crystal, symmetry, case, functional, remark, result, lab value
CdAl4As4Se, R3m, -, B3PW91, -, calculated band gap 2.7 eV, -
rhombohedral ordered Mg0.8Zn0.2Se, R3m, "+3% uniaxial strain along [1-100], other dimensions held", DFT-HSE06, -, mean distance to the nearest neighbour 2.562 Å; shortest distance from Mg to its first shell of neighbours 2.582 Å; longest distance from Mg to its first shell of neighbours 2.604 Å, -
orthorhombic CuVNb2, Ama2, -, SevenNet-0 (machine-learned potential), -, formation energy 0.1 eV/atom, -
monoclinic antimony sulfoiodide (SbSI), C2/m, -, HSE06+D3(BJ), -, volume 28 Å³/atom, SbSI (Pnma): volume = 29.49 Å³/atom (diffraction)
cubic Fe2LaSrO6, Fm-3m, -, SevenNet-l3i5 (machine-learned potential), -, bulk modulus 106 GPa, -
rhombohedral BiFeO3, R3c, -1% uniaxial strain along [0001], PBEsol+SOC, -, "largest spin moment on one atom 3.636 μB; largest orbital moment on one atom, in size 0.025 μB", "unstrained BiFeO3 (perovskite, R3c): ordered moment = 3.7 μB (for Fe, neutron diffraction)"
rhombohedral MgPb3S4, R-3m, -, DFT (LDA), -, volume 23 Å³/atom, -
tetragonal ordered In0.2Ga0.8P0.4As0.6, I-4m2, -, DFT-r2SCAN, -, elastic constant C33 118.1 GPa; elastic constant C44 59.06 GPa; Poisson's ratio (Hill average) 0.243; Vickers hardness (empirical estimate) 6.989 GPa; longitudinal speed of sound in a polycrystal 5.243 km/s; transverse speed of sound in a polycrystal 3.056 km/s, -
L12 Mn3Ge, -, -, PBEsol+SOC, -, net magnetic moment 1.8 μB/atom, "Mn3Ge (D0_22, I4/mmm): saturation moment per atom = 0.23 μB (298 K, composition Mn3.4Ge)"
HP1-silicon disulfide, P21/c, -, HSE06+D3, -, mean distance from S to its 2 nearest neighbours 2.128 Å, -
cubic RhMn3, Pm-3m, +2.25% biaxial strain in the (001) plane, AM05, doubtful, volume 11 Å³/atom, -
monoclinic SnZnKRb, P21/m, -, DD-r²SCANH, -, calculated band gap 0.9 eV, -
tetragonal AgNa2Br3, I4/mmm, -, DFT-PBEsol, -, mean electronic relative permittivity 3.959; long-wavelength refractive index (mean over directions) 1.990; birefringence (extraordinary less ordinary index) -0.061, -
tetragonal CuSc4Mg3, P4/mmm, -, DFT-HSE06, -, volume 22 Å³/atom, -
AgCuNiSnTe4, I-4, -, DFT (LDA), doubtful: it includes the strain energy of another functional's geometry, formation energy 0.0 eV/atom, -
tetragonal Zn2Ru2Nb3Hf, I4mm, -, r²SCAN+SOC, doubtful: the cell and its end members may not have kept one structure, energy of mixing from Hf2RuZn and Nb2RuZn in the P4/mmm structure 41.33 meV/atom, -
Na4H2O2BrCl, Pm, -3% uniaxial strain along [010], TASK, -, calculated band gap 6.6 eV, -
cubic IrAsSe, P213, -, DFT-r2SCAN, -, formation energy -0.6 eV/atom, -
hexagonal InAg6Sb, P-6m2, -, DFT-HSE06, -, density of states within about 0.2 eV of the Fermi level 0.193 states/eV per atom, -
Ba2MgSeO6, Fm-3m, -, DFT-PBEsol, -, lowest optical phonon at the zone centre (negative if imaginary) 134.6 cm⁻¹, -
B5P3Sb2, R3m, -, DFT-r2SCAN, -, lowest optical phonon at the zone centre (negative if imaginary) 83.55 cm⁻¹, -
monoclinic Fe2MgO3, C2/m, -, optPBE-vdW, not the ground state, calculated band gap 0.0 eV, -
tetragonal ordered ZrTe0.25Se0.75, I4mm, -, vdW-DF3-opt1, -, density of states within about 0.4 eV of the Fermi level 0.574 states/eV per atom; energy of mixing from ZrTe and ZrSe in the P4/nmm structure 19.59 meV/atom, -
RuAgO3, Pmmm, -, MACE-MPA-0 (machine-learned potential), -, lowest optical phonon at the zone centre (negative if imaginary) 81.74 cm⁻¹, -
hexagonal Sn2TiC3, P63mc, -, PET-MAD-S 1.6+D3(BJ) (machine-learned potential), -, shear modulus (Hill average) 70.88 GPa; Young's modulus (Hill average) 183.4 GPa; elastic constant C11 263.3 GPa; elastic constant C12 111.2 GPa; elastic constant C13 79.99 GPa; elastic constant C33 265.5 GPa, -
orthorhombic indium tantalate (InTaO4), Cmmm, +2% uniaxial strain along [100], DFT-r2SCAN, -, lowest optical phonon at the zone centre (negative if imaginary) 64.16 cm⁻¹; mean lattice thermal conductivity at 300 K 18.05 W/(m K); mean lattice thermal conductivity at 300 K with a single isotope of each element 18.07 W/(m K), -
monoclinic Ni6Ru3WMo2, C2/m, -3.6% biaxial strain in the (001) plane, DFT-r2SCAN, without LO-TO splitting, highest zone-center phonon frequency 305 cm-1, -
monoclinic Ga4In3SbAs6, Cm, -, DFT-PBEsol, -, lowest optical phonon at the zone centre (negative if imaginary) 34.00 cm⁻¹, -
rhombohedral CsBrF2, R-3m, -, DFT-r2SCAN, -, lowest optical phonon at the zone centre (negative if imaginary) 73.81 cm⁻¹; mean electronic relative permittivity 2.591; long-wavelength refractive index (mean over directions) 1.610; birefringence (extraordinary less ordinary index) 0.225, -
tetragonal RbCsGeBr2Cl2, I4mm, -, DFT (LDA), -, calculated band gap 0.9 eV, -
orthorhombic HfY3N4, Cmmm, -, PET-OMat-S (machine-learned potential), -, bulk modulus 180 GPa, -
orthorhombic ZnPdSc, Cmcm, -, OFR2, -, density of states within about 0.2 eV of the Fermi level 0.568 states/eV per atom, -